Simulation summary

1. LuBiO<sub>4</sub> [I4<sub>1</sub>/amd]: MS-PBEl formation energy -1.74 eV per atom
2. CaMg<sub>5</sub>Se<sub>6</sub> [C2/m]: HSEsol calculated smallest direct gap 3.314 eV, hole mass (harmonic mean over directions) 0.372 m_e
3. WPt<sub>3</sub>S<sub>8</sub> [C2/m]: rVV10 calculated band gap 0.00 eV
4. Co<sub>2</sub>IrNi [P4/mmm]: GGA-PBEsol formation energy 0.04 eV per atom
5. B2 CuZn, ε<sub>biax</sub> = -0.75% in the (111) plane: GGA-PBEsol volume 12.2 Å³ per atom [measured: unstrained CuZn (Pm-3m): volume = 12.77 Å³/atom (diffraction)]
6. Hg<sub>4</sub>ZnSeTe<sub>4</sub> [R3m], uniaxially strained by +1% along [0001]: GGA-PBEsol volume 32.3 Å³ per atom
7. Li2CdSTe [P3m1], +1.5% biaxial strain in the (0001) plane: LDA mean electron effective mass 0.15 electron masses
8. CoAg6 [R-3m]: GGA-PBEsol net magnetic moment 0.24 μB per atom